| crystal | space group | system | measured | method | remark | result |
|---|---|---|---|---|---|---|
| Fe2Co2Pd3 | R3m, No. 160 | +2.4% equibiaxial strain in (0001), other strain components zero | - | r²SCAN | - | density of states within about 0.2 eV of the Fermi level 0.599 states/eV per atom; spin polarisation near the Fermi level -50.64 %; largest spin moment on one atom 3.229 μB; energy relative to the unstrained cell 17.54 meV/atom; mean in-plane stress, positive in tension 8.280 GPa |
| Pb3ZnSSe3 | Amm2, No. 38 | - | - | PBEsol | - | calculated band gap 0.23 eV |
| Mo2Ir | Cmcm, No. 63 | lattice fixed to that of Fe2Ir | - | r²SCAN | - | density of states within about 0.2 eV of the Fermi level 0.647 states/eV per atom |
| Au8Zn2Al | C2/m, No. 12 | - | - | r²SCAN | - | shortest distance from Al to its first shell of neighbours 2.644 Å; longest distance from Al to its first shell of neighbours 3.239 Å |
| PbAs2O6 | P-31m, No. 162 | lattice fixed to that of PbV2O6 | - | r²SCAN | - | electron effective mass 0.38 electron masses |
| ordered NaBr0.5I0.5 | P4/mmm, No. 123 | - | - | HSE06 | - | calculated band gap 4.88 eV |
| La2Pd4As3Sb | P-4m2, No. 115 | - | - | HSE12s | - | density of states within about 0.2 eV of the Fermi level 0.352 states/eV per atom |
| Fe3MnNi12 | P4/mmm, No. 123 | - | - | HISS | - | magnetic moment 1.48 μB per atom |
| NaBaAs | P-62m, No. 189 | - | - | HSE06 | - | volume 30.2 Å³ per atom |
| MoTlOF2 | P4/mmm, No. 123 | atomic ordering with Pmmm symmetry | - | RPA@r2SCAN | doubtful: it includes the strain energy of another functional's geometry | energy relative to the P4/mmm order -0.117 meV/atom |
| silver aluminum selenide | P-4m2, No. 115 | (001) biaxial strain, ε = -1.5% | unstrained AgAlSe2 (I-42d): volume = 23.83 Å³/atom (diffraction) | r²SCAN | - | volume 24.2 Å³ per atom |
| Sc3SiS2 | Immm, No. 71 | (001) biaxial strain, ε = +1% | - | PET-OMat-S (machine-learned potential) | - | volume 19.0 Å³ per atom |
| ScRhSnAl4 | P4/mmm, No. 123 | - | - | r2SCAN+SOC | - | density of states within about 0.2 eV of the Fermi level 0.297 states/eV per atom |
| Zr5Ir4Co | P4/mmm, No. 123 | - | - | PBEsol | - | volume 16.9 Å³ per atom |
| ordered PbS0.2Te0.8 | Imm2, No. 44 | - | - | LDA | doubtful | hole mass (harmonic mean over directions) 0.160 m_e |
| Bi2RuTiO6 | R-3m, No. 166 | at a pressure of 1.5 GPa | - | HSEsol | - | calculated band gap 0.63 eV |